First-principles data

At the DFT (PBEsol) level, a sheet of HfZrN2Br2 (+6% uniaxial strain in its plane, at right angles to a shortest lattice vector) shows a mean electron mass of 0.63 m_e.

At the DFT-LDA level, CaGa2 (Fd-3m) shows a density of states within about 0.2 eV of the Fermi level of 0.475 states/eV per atom.

At the DFT (PBE) level, Ca2Cd6SiGe (P4mm) (-0.8% uniaxial strain along [001]) (remark: doubtful) shows a density of states within about 0.2 eV of the Fermi level of 0.342 states/eV per atom.

According to DFT (PBEsol), Fe2Pt3Ni3 (Pmmm) has a density of states within about 0.2 eV of the Fermi level of 0.852 states/eV per atom, a spin polarisation near the Fermi level of -51.82 % and a largest spin moment on one atom of 3.050 μB.

At the PBE+U level, VReO4 (Cmcm) shows a largest spin moment on one atom of 1.820 μB.

According to DFT (PBE), Nd2Mn6Fe6P7 (P-6) has a lattice constant a of 9.186 Å and a lattice constant c of 3.679 Å.

According to DFT (PBEsol), W2GeSi3 (Amm2) has an energy of formation of -0.32 eV/atom.

According to DFT (PBE), TaVC2 (P4/mmm) (on the lattice of TaVN2) has a density of states within about 0.2 eV of the Fermi level of 0.480 states/eV per atom and a mean Fermi velocity of 5.414 10⁵ m/s.

At the DFT (PBEsol) level, Ag2HgGe (F-43m) (remark: without LO-TO splitting) shows a top optical phonon of 112 cm-1.

According to RPBE, fluorite-type nickel disilicide has a volume of 13.8 Å³/atom. Measurements on it find a volume of 13.17 Å³/atom (diffraction).

According to PET-OMat-S (machine-learned potential), ZrNbCSi (R3m) has a shear modulus (Hill average) of 37.60 GPa, a Young's modulus (Hill average) of 104.4 GPa, an elastic constant C11 of 233.6 GPa, an elastic constant C12 of 105.0 GPa, an elastic constant C13 of 125.8 GPa and an elastic constant C33 of 224.6 GPa.

At the DFT (PBE) level, SnGe3SeTe3 (Cm) ((001) biaxial strain, ε = -1%) shows a lattice constant a of 14.06 Å, a lattice constant b of 4.189 Å, a lattice constant c of 7.715 Å, a density of 5.968 g/cm³, a mean distance to the nearest neighbour of 2.807 Å and a shortest distance from Te to its first shell of neighbours of 2.826 Å.

According to DFT (PBE), scandium orthotantalate (C2/c) has a calculated band gap of 3.78 eV.

According to DFT (PBE), γ′-Fe4C (Pm-3m) (spins ferromagnetic) has a volume of 10.8 Å³/atom.

At the DFT (PBEsol) level, InGaAs2 (P3m1) ((0001) biaxial strain, ε = -0.8%) shows a volume of 25.1 Å³/atom.

According to WC, GeHfO3 (Pm-3m) (under 3 GPa pressure) has a mean electron mass of 0.27 m_e.